First-principles data

| Crystal | Space group | Method | Mean atomic volume [Å^3/atom] | observed |
|---|---|---|---|---|
| MnIr8 | I4/mmm, #139 | DFT (r2SCAN) | 14.1 | - |
| Li3Nb3MoRu4Ge4 | Cm, #8 | hybrid DFT (HSE06) | 14.4 | - |
| Ca3MgTeSeBr4 | R3m, #160 | HSE06+D3 | 28.4 | - |
| VTeOF7 | Cm, #8 | r2SCAN+rVV10 | 14.8 | - |
| rock-salt CsH | Fm-3m, #225 | DFT (r2SCAN) | 32.5 | volume = 32.40 Å³/atom (diffraction) |
| Sc2WO6 | P321, #150 | hybrid DFT (HSE06) | 11.7 | - |
| Ga6GeAs4Te5 | Imm2, #44 | DFT (r2SCAN) | 27.2 | - |
| Ru4Pd2Ag7Zn2Ge3 | P4/mmm, #123 | DFT (PBEsol) | 14.8 | - |
| Ba3HgAl2O5Te | P2_13, #198 | DFT (r2SCAN) | 20.4 | - |
| Bi2Ti3O9 | Cc | r2SCANh | 12.6 | - |
| Ba5YO6 | C2/m, #12 | DFT (r2SCAN) | 19.6 | - |
| InNb6S8 | P-6, #174 | DFT (r2SCAN) | 18.3 | - |
| BeSiAsP | Pmm2 | DFT (r2SCAN) | 17.7 | - |
| LiYGe2Se4 | Cm, #8 | DFT (r2SCAN) | 23.5 | - |
| TiB2O5 | Amm2, #38 | r2SCANh | 10.5 | - |
| YFeB2 | Pnma, #62 | DFT (r2SCAN) | 11.8 | - |
| ordered NiTa0.25Nb0.75SbO6 | P2, #3 | r2SCAN+U | 11.3 | - |
| SrCN2 | Pnma, #62 | r2SCAN+rVV10 | 16.8 | SrCN2 (R-3m): volume = 17.12 Å³/atom (293 K, diffraction) |
| Sn3Te2Se | Pnma, #62 | DFT (r2SCAN) | 32.0 | - |
| MgBi2 | I4/mmm, #139 | optB86b-vdW | 28.3 | - |
| VO2F | Cc, #9 | DFT (r2SCAN) | 12.2 | - |
| Ca2Th2C3 | I2_13, #199 | DFT (r2SCAN) | 19.2 | - |
| Hf2Zr2Os2PdPtSb4 | C2, #5 | DFT (r2SCAN) | 21.2 | - |
| Sc2B4O9 | C2, #5 | DFT (r2SCAN) | 11.3 | - |
| YSbSe3 | Cmc21 | DFT (r2SCAN) | 29.5 | - |
| BiScTe3 | C2/c, #15 | r2SCAN+D4 | 34.1 | - |
| Bi2Ge2O7 | P2_1/c, #14 | DFT (r2SCAN) | 15.2 | - |
| BeGaBO4 | I-4, #82 | hybrid DFT (HSE06) | 8.7 | - |
| Pt3Bi2Sb | Cmcm, #63 | r2SCAN+rVV10 | 22.1 | - |
| Li3AgAu2Te3 | C2/m | DFT (r2SCAN) | 26.0 | - |
| Cu3GeTaNb2O11 | C2/c, #15 | DFT (r2SCAN) | 11.2 | - |
| BSb3N | P321, #150 | DFT (r2SCAN) | 23.1 | - |